compound  symmetry  system  measured  functional  remark  result
SrLaSi3  Cmcm  (100) surface, 9.0 Å film  -  r2SCAN  doubtful  density of states within about 0.2 eV of the Fermi level 0.697 states/eV per atom
ordered Mg0.25Zn0.75O  Cmmm  Zn-site Cd (site 2 of 2), on 1 of 12 sublattice sites  Mg0.25Zn0.75O (alloy, wurtzite, P63mc): band gap 3.8 eV (film, 300 K, optical absorption)  RS-DDH  -  calculated widest gap near the Fermi level 3.224 eV; calculated gap between filled and empty levels 3.224 eV
In2 Ir1 Mg4 Pd1  P-6m2  (11-20) surface, slab thickness = 11.5 Å  -  HSE12  -  density of states within about 0.2 eV of the Fermi level 0.449 states/eV per atom
Al1 Mg3 Zn1  C2/m  (110) surface, slab thickness = 8.3 Å  -  r2SCAN  -  surface energy 0.8 J/m²